wurtzite beryllium telluride by PET-MAD-S 1.6 (machine-learned potential) -> bulk modulus B_0 54 GPa; vs experimental value: BeTe (zinc blende (B3), F-43m): bulk modulus 66.8 GPa (powder, 300 K)
HfZr2CrC4 (space group P1), P1 order by MACE-MPA-0 (machine-learned potential) -> bulk modulus B_0 212 GPa
Co4PdFe (space group Pmm2) by GGA-PBEsol -> bulk modulus B_0 220 GPa
Y6As2P3Te (space group C2/m) by r2SCAN meta-GGA -> bulk modulus B_0 84 GPa
BaSrPCl (space group R3m) by optB88-vdW -> bulk modulus B_0 35 GPa
Gd2Pd6In (space group P-3m1) by r2SCAN meta-GGA -> bulk modulus B_0 117 GPa
Au8Zn2Ga (space group C2/m) by GGA-PBEsol -> bulk modulus B_0 135 GPa
Sr2MgSn3 (space group Cm) by PET-OMat-S (machine-learned potential) -> bulk modulus B_0 34 GPa
NiSe2 (nickel diselenide) (space group Pbca), on the lattice of PdSe2 by GGA-PBEsol -> bulk modulus B_0 45 GPa
HfZr2N3 (space group P21/m) by r2SCAN meta-GGA -> bulk modulus B_0 267 GPa
Ca2PdAu3Cd2 (space group P3m1) by GGA-PBEsol -> bulk modulus B_0 81 GPa
SrPbTe2 (space group P4/mmm), on the lattice of CaPbTe2 by optB88-vdW -> bulk modulus B_0 51 GPa